DFT results

Within DFT (PBEsol), copper germanium selenide (Cu2GeSe3) [Cc] (-1% uniaxial strain along [100]) is found to have an a-axis length of 6.690 Å, a b-axis lattice constant of 11.81 Å, a cell length c of 6.801 Å, a ρ_calc of 5.702 g cm⁻³, a mean NN distance of 2.374 Å and a shortest bond length from Se to its first coordination sphere of 2.369 Å. Experiment gives Cu2GeSe3 (Cc) a = 6.77, b = 11.862, c = 6.771 Å (single crystal, 293 K, single-crystal X-ray diffraction, on the paper's own axes). Experiment gives unstrained Cu2GeSe3 (tetragonal) a density of 5.57 g/cm³ (directly measured).
CdSn4Se5 [I4/m] (at 1.5 GPa) was studied in r2SCAN meta-GGA, where its a-axis length equals 9.340 Å, its cell length c equals 5.938 Å, its ρ_calc equals 6.297 g cm⁻³, its mean NN distance equals 2.873 Å, its shortest bond length from Cd to its first coordination sphere equals 2.839 Å and its first-shell Cd bond distance (max.) equals 2.969 Å.
Within r2SCAN meta-GGA, Ir4Cu [I4/m] is found to have an a-axis length of 6.020 Å, a cell length c of 3.819 Å, a ρ_calc of 19.98 g cm⁻³ and a mean NN distance of 2.669 Å.
Within HSE06 hybrid DFT, Ga2F3 [C2/m] (at 8 GPa) is found to have an a-axis length of 13.56 Å, a b-axis lattice constant of 3.920 Å, a cell length c of 5.064 Å, a ρ_calc of 5.033 g cm⁻³, a mean NN distance of 2.010 Å and a shortest bond length from F to its first coordination sphere of 1.920 Å.
Within r2SCAN meta-GGA, In2Ga2GeO8 [C2/m] (-2% biaxial strain in the (001) plane) is found to have an a-axis length of 12.70 Å, a b-axis lattice constant of 3.090 Å, a cell length c of 9.842 Å, a ρ_calc of 5.955 g cm⁻³, a mean NN distance of 1.874 Å and a shortest bond length from Ga to its first coordination sphere of 1.834 Å.
Sn2GePb [I-42d] (+1.5% uniaxial strain along [001]) was studied in r2SCAN meta-GGA, where its a-axis length equals 6.424 Å, its cell length c equals 12.98 Å, its ρ_calc equals 6.415 g cm⁻³, its mean NN distance equals 2.738 Å, its shortest bond length from Pb to its first coordination sphere equals 2.912 Å and its first-shell Pb bond distance (max.) equals 2.912 Å.
Within r2SCAN meta-GGA, CoNiAl12 [P-1] (+2.4% uniaxial strain along [001]) is found to have an a-axis length of 5.327 Å, a b-axis lattice constant of 5.445 Å, a cell length c of 8.316 Å, a ρ_calc of 3.453 g cm⁻³, a mean NN distance of 2.525 Å and a shortest bond length from Al to its first coordination sphere of 2.439 Å.
ordered Hf0.5Zr0.5O2 [P-4m2] (-1.2% biaxial strain in the (001) plane) was studied in DFT (PBEsol), where its a-axis length equals 3.526 Å, its cell length c equals 5.182 Å, its ρ_calc equals 8.599 g cm⁻³, its mean NN distance equals 2.055 Å, its shortest bond length from Zr to its first coordination sphere equals 2.061 Å and its first-shell Zr bond distance (max.) equals 2.061 Å.
Ti8Ni [I4/mmm] (at 12 GPa) was studied in r2SCAN meta-GGA, where its a-axis length equals 9.520 Å, its cell length c equals 2.950 Å, its ρ_calc equals 5.485 g cm⁻³, its mean NN distance equals 2.644 Å and its average nearest-neighbor distance at the 14-coordinate Ni site equals 2.819 Å.
Pr2Zr2O5S2 [I4/mmm] (-3% biaxial strain in the (001) plane) was studied in DFT (PBEsol), where its a-axis length equals 3.844 Å, its cell length c equals 24.59 Å, its ρ_calc equals 5.562 g cm⁻³, its mean NN distance equals 2.251 Å, its shortest bond length from O to its first coordination sphere equals 1.962 Å and its first-shell O bond distance (max.) equals 2.035 Å.
Within HSE06 hybrid DFT, InAl4P4Sb [R3m] (+1% biaxial strain in the (0001) plane) is found to have an a-axis length of 4.063 Å, a cell length c of 49.11 Å, a ρ_calc of 3.323 g cm⁻³, a mean NN distance of 2.402 Å, a shortest bond length from Sb to its first coordination sphere of 2.573 Å and a first-shell Sb bond distance (max.) of 2.800 Å.
Within HSE06 hybrid DFT, ordered Si0.5Sn0.5 [I-4] is found to have an a-axis length of 9.447 Å, a cell length c of 5.985 Å, a ρ_calc of 4.563 g cm⁻³, a mean NN distance of 2.511 Å, a shortest bond length from Sn to its first coordination sphere of 2.599 Å and a first-shell Sn bond distance (max.) of 2.782 Å.
Within HSE06+D3, thiourea (CH4N2S) [Pnma] (-1.2% uniaxial strain along [001]) is found to have an a-axis length of 7.500 Å, a b-axis lattice constant of 8.512 Å, a ρ_calc of 1.462 g cm⁻³, a mean NN distance of 1.139 Å, a shortest bond length from S to its first coordination sphere of 1.703 Å and a first-shell S bond distance (max.) of 1.703 Å. In the lab, CH4N2S (Pnma) shows a = 7.657, b = 8.588, c = 5.485 Å (diffraction, on the paper's own axes).
Within r2SCAN meta-GGA, Ta4Co3Ir3Al6 [Fmm2] (Fmm2 order with 75% unlike pairs) is found to have an a-axis length of 7.719 Å, a b-axis lattice constant of 7.746 Å, a cell length c of 15.63 Å, a ρ_calc of 11.65 g cm⁻³ and a mean NN distance of 2.685 Å.
Within rev-vdW-DF2, HfVSnS6 [Cm] is found to have an a-axis length of 13.08 Å, a b-axis lattice constant of 3.522 Å, a cell length c of 8.394 Å, a ρ_calc of 4.785 g cm⁻³, a mean NN distance of 2.452 Å and a ∠(a, c) of the conventional cell of 104.1 degrees.
TaMo8 [I4/mmm] (at 3 GPa) was studied in r2SCAN meta-GGA, where its a-axis length equals 9.471 Å, its cell length c equals 3.159 Å, its ρ_calc equals 11.12 g cm⁻³, its mean NN distance equals 2.711 Å, its shortest bond length from Mo to its first coordination sphere equals 2.685 Å and its first-shell Mo bond distance (max.) equals 2.760 Å.
HgZn3S3Te [R3m] (+1.6% biaxial strain in the (0001) plane) was studied in r2SCAN meta-GGA, where its a-axis length equals 4.045 Å, its cell length c equals 39.89 Å, its ρ_calc equals 5.470 g cm⁻³, its mean NN distance equals 2.418 Å, its shortest bond length from Zn to its first coordination sphere equals 2.333 Å and its first-shell Zn bond distance (max.) equals 2.640 Å.
Within HSE06+D3, Cd2Al2Se3Te2 [P-3m1] (+1.5% biaxial strain in the (0001) plane) is found to have an a-axis length of 4.173 Å, a cell length c of 16.63 Å, a ρ_calc of 5.104 g cm⁻³, a mean NN distance of 2.557 Å, a shortest bond length from Al to its first coordination sphere of 2.299 Å and a first-shell Al bond distance (max.) of 2.299 Å.
Within HSE06 hybrid DFT, CsYbBr3 [Pm-3m] (remark: doubtful: two programs disagree under PBEsol) is found to have an a-axis length of 5.692 Å and a mean NN distance of 3.082 Å.
Within HSE06 hybrid DFT, magnesium boron nitride (Mg3BN3) [P4/mmm] (+1.5% uniaxial strain along [001]) is found to have an a-axis length of 3.069 Å, a cell length c of 7.977 Å, a ρ_calc of 2.779 g cm⁻³, a mean NN distance of 1.760 Å, a shortest bond length from N to its first coordination sphere of 1.340 Å and a first-shell N bond distance (max.) of 2.170 Å. Experiment gives Mg3BN3 (tetragonal, high-pressure phase) a density of 2.75 g/cm³.
Within DFT (PBEsol), Y3CoZn2 [P4/mmm] (at 3 GPa) is found to have an a-axis length of 3.379 Å, a cell length c of 10.35 Å, a ρ_calc of 6.411 g cm⁻³, a mean NN distance of 2.918 Å, a shortest bond length from Co to its first coordination sphere of 2.862 Å and a first-shell Co bond distance (max.) of 2.862 Å.
Pb4CdS5 [R-3m] was studied in HSE06 hybrid DFT, where its a-axis length equals 4.143 Å, its cell length c equals 50.79 Å, its ρ_calc equals 7.268 g cm⁻³ and its mean NN distance equals 2.913 Å.
Within r2SCAN meta-GGA, Zr2CuAsP [P3m1] (at 7.5 GPa) (remark: doubtful: the cell may not be fully relaxed) is found to have an a-axis length of 3.818 Å, a cell length c of 13.01 Å, a ρ_calc of 7.116 g cm⁻³, a mean NN distance of 2.455 Å, a shortest bond length from Cu to its first coordination sphere of 2.205 Å and a first-shell Cu bond distance (max.) of 2.207 Å.
Co3CuNi4 [Cm] (+1.5% biaxial strain in the (001) plane) was studied in r2SCAN meta-GGA, where its a-axis length equals 16.47 Å, its b-axis lattice constant equals 2.485 Å, its cell length c equals 4.301 Å, its ρ_calc equals 9.010 g cm⁻³, its mean NN distance equals 2.451 Å and its shortest bond length from Co to its first coordination sphere equals 2.411 Å.
Within r2SCAN meta-GGA, TaOsAgO6 [P312] is found to have an a-axis length of 5.228 Å, a cell length c of 4.804 Å, a ρ_calc of 8.398 g cm⁻³, a mean NN distance of 1.999 Å, a shortest bond length from Ag to its first coordination sphere of 2.354 Å and a first-shell Ag bond distance (max.) of 2.354 Å.
Within DFT (PBEsol), Mn4CoNi15 [P4/mmm] is found to have an a-axis length of 3.500 Å, a cell length c of 17.49 Å, a ρ_calc of 8.981 g cm⁻³ and a mean NN distance of 2.463 Å.
SrCu2O3 [Pmmn] was studied in DFT (PBEsol), where its a-axis length equals 3.923 Å, its b-axis lattice constant equals 11.42 Å, its cell length c equals 3.479 Å, its ρ_calc equals 5.599 g cm⁻³ and its mean NN distance equals 2.003 Å.
manganese(II) nitride (Mn3N2) [I4/mmm] (+1% biaxial strain in the (001) plane) was studied in DFT (PBEsol) (remark: not the ground state), where its a-axis length equals 2.824 Å, its cell length c equals 11.79 Å, its ρ_calc equals 6.812 g cm⁻³, its mean NN distance equals 1.886 Å, its shortest bond length from Mn to its first coordination sphere equals 1.853 Å and its first-shell Mn bond distance (max.) equals 2.013 Å. In the lab, unstrained Mn3N2 (tetragonal, I4/mmm) shows a = 2.974, c = 12.126 Å.
Within HSE06 hybrid DFT, wurtzite GaAs [P63mc] (+3% biaxial strain in the (11-20) plane) is found to have an a-axis length of 4.079 Å, a cell length c of 6.791 Å, a ρ_calc of 5.018 g cm⁻³, a mean NN distance of 2.476 Å, a shortest bond length from Ga to its first coordination sphere of 2.476 Å and a first-shell Ga bond distance (max.) of 2.528 Å. Experiment gives unstrained GaAs (P63mc) a = 3.989, c = 6.564 Å (powder). Experiment gives unstrained GaAs (zincblende, F-43m) a density of 5.31 g/cm³ (300 K).
Ti2Nb4Mo8AlAg [C2/m] (-1.6% uniaxial strain along [100]) was studied in r2SCAN meta-GGA, where its a-axis length equals 14.70 Å, its b-axis lattice constant equals 4.527 Å, its cell length c equals 7.855 Å, its ρ_calc equals 8.821 g cm⁻³, its mean NN distance equals 2.692 Å and its shortest bond length from Al to its first coordination sphere equals 2.708 Å.
TiMoTaC3 [P3m1] (at 16 GPa) was studied in r2SCAN meta-GGA, where its a-axis length equals 3.057 Å, its cell length c equals 7.476 Å, its ρ_calc equals 9.901 g cm⁻³, its mean NN distance equals 2.152 Å, its shortest bond length from Ti to its first coordination sphere equals 2.128 Å and its first-shell Ti bond distance (max.) equals 2.161 Å.
MgCd3S3Se [Pmmm] was studied in HSE06 hybrid DFT, where its a-axis length equals 3.862 Å, its b-axis lattice constant equals 5.461 Å, its cell length c equals 7.728 Å, its ρ_calc equals 5.468 g cm⁻³ and its mean NN distance equals 2.703 Å.